- Fe3Al2Si4 (Cmcm): r²SCAN zero point swelling 0.64 % of volume, volume at 300 K 12.31 Å³/atom, density at 300 K 5.00 g/cm³, static bulk modulus 189 GPa, bulk modulus at 0 K 184 GPa, bulk modulus at 300 K 181 GPa; vs experimental value: volume = 12.81 Å³/atom (293 K, diffraction)
- stannite Cu2HgSnTe4: r2SCAN+rVV10 zero point swelling 0.35 % of volume, volume at 300 K 30.01 Å³/atom, density at 300 K 6.62 g/cm³, static bulk modulus 52 GPa, bulk modulus at 0 K 51 GPa, bulk modulus at 300 K 50 GPa; vs experimental value: density = 6.76 g/cm³ (stannite, 300 K, X-ray)
- hexagonal TiCuSn (No. 186): r²SCAN zero point swelling 0.38 % of volume, volume at 300 K 16.93 Å³/atom, density at 300 K 7.52 g/cm³, static bulk modulus 88 GPa, bulk modulus at 0 K 87 GPa, bulk modulus at 300 K 84 GPa
- cubic Nb3Al2N (No. 213): r²SCAN zero point swelling 0.48 % of volume, volume at 300 K 14.63 Å³/atom, density at 300 K 6.56 g/cm³, static bulk modulus 207 GPa, bulk modulus at 0 K 203 GPa, bulk modulus at 300 K 201 GPa; vs experimental value: density = 6.61 g/cm³ (cubic, X-ray density from lattice parameter)
- hexagonal molybdenum monophosphide: r²SCAN zero point swelling 0.41 % of volume, volume at 300 K 14.52 Å³/atom, density at 300 K 7.26 g/cm³, static bulk modulus 225 GPa, bulk modulus at 0 K 221 GPa, bulk modulus at 300 K 219 GPa; vs experimental value: volume = 14.35 Å³/atom (diffraction), density = 7.34 g/cm³, bulk modulus = 213 GPa (WC-type hexagonal, powder, 300 K, high-pressure synchrotron XRD)
- Fe3Co3Si2 (R3m): r²SCAN zero point swelling 0.55 % of volume, volume at 300 K 10.95 Å³/atom, density at 300 K 7.59 g/cm³, static bulk modulus 238 GPa, bulk modulus at 0 K 232 GPa, bulk modulus at 300 K 228 GPa
- hexagonal MoRu3 (No. 187): r²SCAN zero point swelling 0.28 % of volume, volume at 300 K 14.12 Å³/atom, density at 300 K 11.73 g/cm³, static bulk modulus 313 GPa, bulk modulus at 0 K 309 GPa, bulk modulus at 300 K 304 GPa
- hexagonal HfMn6Ge6 (No. 191): r²SCAN zero point swelling 0.55 % of volume, volume at 300 K 14.22 Å³/atom, density at 300 K 8.48 g/cm³, static bulk modulus 142 GPa, bulk modulus at 0 K 138 GPa, bulk modulus at 300 K 132 GPa